First-principles data

| formula | symmetry | case | experimental value | functional | remark | result |
|---|---|---|---|---|---|---|
| monoclinic Rb2SrPbBr6 | P2_1/c | - | - | DFT-PBE | - | calculated band gap 2.66 eV |
| wurtzite BP | P6_3mc | - | BP (F-43m): shear modulus = 136 GPa, Young's modulus = 324 GPa | DFT-PBE | - | shear modulus (Hill average) 162.8 GPa; Young's modulus (Hill average) 365.8 GPa; elastic constant C11 402.0 GPa; elastic constant C12 56.33 GPa; elastic constant C13 22.26 GPa |
| monoclinic GeSiN2O | Cm | - | - | GW (G0W0 from PBEsol) | - | calculated band gap 5.82 eV |
| orthorhombic CsTlBrF2 | Imm2 | - | - | HSE06@PBE | - | calculated smallest direct gap 3.559 eV |
| cubic CoFe2O4 | F-43m | - | CoFe2O4 (Fd-3m): formation enthalpy = -1087.8 kJ/mol | rSCAN | doubtful: it includes the strain energy of another functional's geometry | formation energy -1.44 eV/atom |
| tetragonal PdPb2 | I4/mcm | +1% biaxial strain in the (001) plane | unstrained PdPb2 (I4/mcm): volume = 22.95 Å³/atom (diffraction) | DFT-PBEsol | - | volume 23.1 Å³/atom |
| glaserite-type K3NaSe2O8 | - | +3% uniaxial strain along [1-100] | - | SCAN | doubtful | hole mass (harmonic mean over directions) 4.150 m_e |
| tetragonal SrVSb2 | I4/mmm | - | - | DFT-PBEsol | not the ground state | net magnetic moment 0.13 μB/atom |
| hexagonal ordered WS0.5Se1.5 | P-6m2 | -1% uniaxial strain along [11-20] | - | HSE06@PBE | - | calculated band gap 0.96 eV |
| cubic AlP | - | -1.6% uniaxial strain along [110] | unstrained AlP (F-43m): band gap = 2.42 eV (298 K) | B3LYP | - | calculated band gap 2.83 eV |
| orthorhombic TaWO5 | Amm2 | +4.5% biaxial strain in the (100) plane, other dimensions held | - | PET-OMAD-S (machine-learned potential) | - | energy relative to the unstrained cell 83.14 meV/atom; mean in-plane stress, positive in tension 19.27 GPa |
| A-type Y2O3 | - | - | Y2O3 (Ia-3): band gap = 5.6 eV (approximate) | DFT-PBEsol | - | calculated band gap 4.07 eV |